Simulation summary

crystal & symmetry & functional & E_f [eV/atom] & experiment \\
\hline
CaPdBi2 & P4/nmm & r²SCAN & -0.6 & - \\
Sc2GaTe & No. 194 & LDA & -0.8 & - \\
YTa(PO4)2(SO4) & Cc & r²SCAN & -2.6 & - \\
Ta5Co & No. 65 & r²SCAN & 0.0 & - \\
HfVGe & No. 129 & r2SCAN+rVV10 & -0.7 & - \\
Er5As4Se & No. 71 & r2SCAN+rVV10 & -1.9 & - \\
RbAlF4 & P4/mbm & r2SCAN+rVV10 & -3.7 & - \\
Cr4Sn3Ru(PO4)8 & Cm & HSE06 & -2.1 & - \\
NbV2O6 & No. 1 & r2SCAN+U & -2.6 & - \\
Cd16Zn16TeSe31 & No. 44 & HSEsol & -0.8 & - \\
cubic potassium metatantalate & - & LDA & -3.0 & formation enthalpy = -1408 kJ/mol (perovskite, powder, calorimetry) \\
Hf2Zr3N4 & No. 164 & r2SCAN+rVV10 & -1.8 & - \\